Simulation summary

According to MACE-MPA-0 (machine-learned potential), HfZr4O10 (R-3m) (at 10 GPa) has a volume of 10.9 Å³ per atom. According to PBE, Pb2ZrSnO6 (Pmm2) has a volume of 14.6 Å³ per atom. At the PBE level, Pb2RuNbO6 (I4/m) shows a volume of 13.0 Å³ per atom. At the PBEsol level, LuIn2AlO6 (R3) shows a volume of 11.7 Å³ per atom. According to LDA, ordered AlAs0.5Sb0.5 (R3m) (biaxial ε∥ = -0.75%, (0001) plane) has a volume of 25.3 Å³ per atom. At the MEAM (force field) level, TiN (-3.6% uniaxial deformation along [111]) shows a volume of 9.4 Å³ per atom. In experiments on unstrained TiN (Fm-3m), the volume is 9.51 Å³/atom (diffraction). At the vdW-DF-cx level, Bi2ScAlO6 (P4/mmm) shows a volume of 11.9 Å³ per atom. At the LDA level, TiO2 (P3221) shows a volume of 19.1 Å³ per atom. When TiO2 (P42/mnm) is measured, the volume is 10.41 Å³/atom (diffraction). According to PBE, Mg4Zn3O7 (Imm2) (biaxial ε∥ = +2%, (010) plane) has a volume of 10.1 Å³ per atom. According to EAM (force field), Ti (P6/mmm) has a volume of 17.5 Å³ per atom. Experimentally, Ti (P63/mmc) has a volume of 17.66 Å³/atom (diffraction). According to PBE+D3(BJ), Al2SSe2 (P3m1) (at a pressure of 3 GPa) has a volume of 19.0 Å³ per atom. At the PBE+D3(BJ) level, ordered W0.5Mo0.5S2 (P-6m2) (at a pressure of 1.5 GPa) shows a volume of 16.9 Å³ per atom. At the PBE level, ScNi5 (P6/mmm) shows a volume of 12.9 Å³ per atom. As measured, it has a volume of 12.34 Å³/atom (diffraction). At the r2SCAN level, HfTiVN3 (P3m1) (biaxial ε∥ = +0.8%, (10-10) plane) shows a volume of 10.1 Å³ per atom. At the PBE level, TaGe (F-43m) shows a volume of 25.0 Å³ per atom. At the PBE level, Sn2GeSe3 (P-3m1) (+3% biaxial strain in the (10-10) plane) shows a volume of 27.3 Å³ per atom.